formula, symmetry, system, method, remark, result, measured
indium selenide InSe, R3m, "sheet, 2-layer", HSE06@PBE, -, CBM depth below vacuum 4.34 eV, "InSe (layered, R3m): electron affinity 4.45 eV (few layers)"
Fe-Ni-Au-Cu compound Fe2Ni2AuCu, Pm, "neutral Cu_Ni (next to 2 Au, 1 Cu, 3 Fe and 6 Ni), supercell of 36 atoms", DFT-PBE, -, electronic DOS in a window of about ±0.4 eV centered on the Fermi energy 0.875 states/eV per atom; spin polarization near the Fermi level -58.30 %; total spin moment per cell 38.7 μ_B; largest local spin magnetic moment μ_spin 2.684 μ_B, -
strontium zirconium titanium oxide Sr2ZrTiO6, I4/m, "(100)-oriented surface, 8.4 Å thick film", DFT-PBE, doubtful: it includes the strain energy of another functional's geometry, surface energy γ 1.02 J m-2, -
rutile WO2, P42/mnm, -, DFT-PBE, -, cell length a 5.006 Å; c-axis lattice parameter 2.703 Å; mass per unit volume 10.58 g/cm³; average nearest-neighbor distance ⟨d_NN⟩ 1.986 Å; separation of the closest pair of atoms 1.986 Å, "WO2 (MoO2 type, monoclinic, P21/c): density 10.82 g/cm³ (X-ray)"
ordered Hf0.5Zr0.5O2, I41/a, "Y_Zr, site fraction 1/4", DFT-r2SCAN, -, substitution energy 2.47 eV, -
scandium gallium oxide ScGaO3, R3c, "(11-20)-oriented surface, 10.3 Å thick film", DFT (LDA), doubtful: it includes the strain energy of another functional's geometry, surface energy γ 1.68 J m-2, -
HgZnSeTe, P3m1, "(11-20) surface, 8.5 Å film", DFT (LDA), -, computed E_g 1.47 eV, -
In3AlGaP3As2, Cm, -, DFT-PBEsol, -, average electron effective mass 0.06 m_0, -
C40 NbSi2, P6222, "(0001) surface, 8.8 Å film", DFT (LDA), -, WF 4.23 eV, NbSi2 (P6222): work function 4.18 eV (298 K)
ordered FeS0.5Se0.5, P21/m, "sheet, thickness 1 layer", rVV10, doubtful, cleavage energy 0.45 J m-2, -
ordered W0.5Mo0.5Se2, Cm, "sheet, thickness 1 layer", r²SCAN+D3(BJ), -, CBM depth below vacuum 3.83 eV, -
(10-10) C14 TaCo2 surface, P63/mmc, 4.1 Å thick film, DFT-PBEsol, -, WF 4.19 eV, -